Computed values

Compound, Symmetry, System, Functional, Remark, Result, experimental value
B2 IrAl, No. 221, -, r²SCAN, "doubtful: the average over energy may be far from the value at the Fermi level itself, and can even change the other way", DOS within ~0.4 eV of EF 0.329 states/eV per atom, -
MnGaB, No. 12, -, GGA-PBEsol, -, DOS within ~0.4 eV of EF 0.407 states/eV per atom; Hill-averaged shear modulus GH 119.5 GPa; E_Hill 299.3 GPa; highest phonon frequency at q = 0 for the cell used in the calculation 938.7 cm-1; Voigt-Reuss-Hill Poisson ratio ν_VRH 0.253; longitudinal sound velocity vl (polycrystalline) 7.019 km s⁻¹, -
Ti2C, No. 141, -, BEEF-vdW, -, DOS within ~0.4 eV of EF 0.789 states/eV per atom, -
Ag2ZnCdInGa, Pm, 1 + 1 superlattice, HSE, -, DOS within ~0.4 eV of EF 0.246 states/eV per atom, -
Hf2CTe, No. 160, -, HSE03, -, DOS within ~0.4 eV of EF 0.154 states/eV per atom, -
ZrTiMn4, F-43m, -, WC, -, DOS within ~0.4 eV of EF 1.251 states/eV per atom; spin polarization near the Fermi level 20.30 %; maximum local spin moment 0.672 μB, -
NiSi, No. 59, -, GGA-PBEsol, -, DOS within ~0.4 eV of EF 0.280 states/eV per atom, -
TaSi2, No. 70, -, r²SCAN, -, DOS within ~0.4 eV of EF 0.253 states/eV per atom; Hill-averaged shear modulus GH 130.1 GPa; E_Hill 313.0 GPa; Voigt-Reuss-Hill Poisson ratio ν_VRH 0.203; longitudinal sound velocity vl (polycrystalline) 6.222 km s⁻¹; vt (polycrystal) 3.798 km s⁻¹, "TaSi2 (P6222): Young's modulus 357 GPa; TaSi2 (P6422): shear modulus 151 GPa (295 K, resonant ultrasound spectroscopy), Poisson's ratio 0.19 (295 K, resonant ultrasound spectroscopy)"
Mn4FeCoGe2, P-4m2, 2 + 2 superlattice, optB86b-vdW, doubtful, DOS within ~0.4 eV of EF 0.718 states/eV per atom; maximum local spin moment 2.616 μB, -
CrFeIr2, No. 10, (2+2) SL, TM, doubtful, DOS within ~0.4 eV of EF 0.935 states/eV per atom; spin polarization near the Fermi level 7.05 %; maximum local spin moment 1.870 μB, -
orthorhombic PdSi, -, -, HSE, -, DOS within ~0.4 eV of EF 0.207 states/eV per atom, -
ZrHfCrSe, No. 51, (2+2) SL, BEEF-vdW, -, DOS within ~0.4 eV of EF 0.789 states/eV per atom; spin polarization near the Fermi level 10.16 %; maximum local spin moment 2.971 μB, -